Computed values

Task: estimate the GGA-PBEsol result for SnKAs in #186 (ε_biax = +2% in the (10-10) plane).
Answer: calculated direct band gap 0.450 eV

Task: estimate the PBEsol+SOC result for a 2D slab of PuCl3 (remark: doubtful).
Answer: workfunction 5.3 eV

Q: What does LDA give for SnCa2I6 in #166 (remark: doubtful)?
A: The harmonic average of the effective mass of holes over crystal directions is 1.873 m_e.

Q: What does r²SCAN+SOC give for V2HfN in #129?
A: The calculated electronic band gap is 0.0 eV.

As measured, unstrained SnSe (orthorhombic, Pnma) has a smallest direct gap of 1.2 eV (300 K).
Q: What does DD-RSH-CAM give for alpha-SnSe (+1.2% shear, axes [100] and [010])?
A: The calculated direct band gap is 1.218 eV and the median optical transition energy is 3.217 eV.

Q: What does r²SCAN give for AgCoTa2 in #25?
A: The electronic density of states near the Fermi level (within about 0.2 eV) is 0.648 states/eV per atom, the mean carrier speed at the Fermi energy is 4.323 10⁵ m/s, the spin polarisation near the Fermi level is 4.24 % and the largest single-site spin moment (m_max) is 1.657 μB.

In experiments on Bi2GdO4Cl (P4/mmm), the volume is 16.75 Å³/atom (diffraction).
Task: estimate the HSE06 result for Bi2GdO4Cl in #123.
Answer: mean atomic volume 17 A^3/atom

Task: estimate the LDA result for SnSb3 in #166 (+1% uniaxial deformation along [11-20]).
Answer: electronic density of states near the Fermi level (within about 0.2 eV) 0.314 states/eV per atom

Task: estimate the HSE06 result for Au4Ti in #62 (under biaxial strain of +1.5% in the (001) plane, other dimensions fixed).
Answer: electronic density of states near the Fermi level (within about 0.4 eV) 0.322 states/eV per atom, elastic strain energy 7.994 meV atom⁻¹ and average of the two in-plane principal stresses (tension taken as positive) 4.835 GPa

Q: What does BLYP+D3 give for CdZnPbO4 in P2/m (on the lattice of CdZnSnO4)?
A: The calculated electronic band gap is 0.2 eV.

Task: estimate the GGA-PBEsol result for GaMnInCl6 in #149 (opposite spins on successive (10-10) layers).
Answer: net magnetization 0.0 μB/atom

Q: What does r²SCAN give for WNb in #129?
A: The mean atomic volume is 17 A^3/atom.